DFT results

[GGA-PBE] tetragonal HfWTe8 (P422): volume = 30.6 Å³/atom
[PBE+D3(BJ)] monoclinic MoSSe (Cm), two-dimensional crystal, 1 monolayer: ionization potential (IP) = 5.52 eV
[HSE06@PBE] zinc-blende AlP (F-43m), (110) surface, 7.7 Å film: ionization potential (IP) = 6.26 eV
[LDA] In2GaSe3 (P1), sheet, 2 layers: ionization potential (IP) = 5.78 eV
[r²SCAN] cubic NaO3Br (P213) (remark: doubtful): E_f = -0.68 eV/atom; vs observed: formation enthalpy -334.1 kJ/mol (298.15 K, National Bureau of Standards evaluation of thermochemical measurements)
[GGA-PBEsol] hexagonal LaCl3: volume = 25.8 Å³/atom
[GGA-PBEsol] monoclinic ScCu2InO4(010) surface (C2/m), 4.9 Å thick film: ionization potential (IP) = 4.41 eV
[MACE-MPA-0 (machine-learned potential)] L10 FeNi (P4/mmm), (110) surface, 5.2 Å film: E_surf = 2.39 J/m^2
[HSE03] chalcopyrite ZnSiAs2 (I-42d): calculated electronic band gap = 1.61 eV; vs observed: band gap 1.7 eV
[MACE-MPA-0 (machine-learned potential)] rhombohedral Sc4InN5 (R-3m), O_i× center, relative to the pure elements, supercell of 30 atoms: E_form = 0.25 eV
[PET-OMat-S (machine-learned potential)] monoclinic Pt8Ge3Si5 (Pm), N_i× center, relative to the pure elements, supercell of 32 atoms: E_form = 1.86 eV
[GGA-PBEsol] monoclinic In3Ga3As2PSb3 (Pm): volume = 27.9 Å³/atom
[rev-vdW-DF2] Nb4AlC3 MAX phase, Ga_Al center, doped with 16.7% gallium: density of states N(E) averaged over approximately EF ± 0.4 eV = 0.299 states/eV per atom
[r²SCAN+D3(BJ)] trigonal W2Mo2S7Te (P3m1), Mo_W× center (next to 6 S), simulation box of 36 atoms: mean outward displacement of first-shell atoms from the defect site = 0.003 angstrom, largest displacement magnitude among host-lattice atoms = 0.007 angstrom
[GGA-PBEsol] low cristobalite (SiO2) (remark: doubtful: it includes the strain energy of another functional's geometry): E_f = -2.76 eV/atom; vs observed: formation enthalpy -908.35 kJ/mol, or -3.1381 eV/atom (low cristobalite, 298.15 K)
[WC] orthorhombic Pt2GeSi(010) surface (Pmc21), 6.0 Å thick film: calculated electronic band gap = 0.00 eV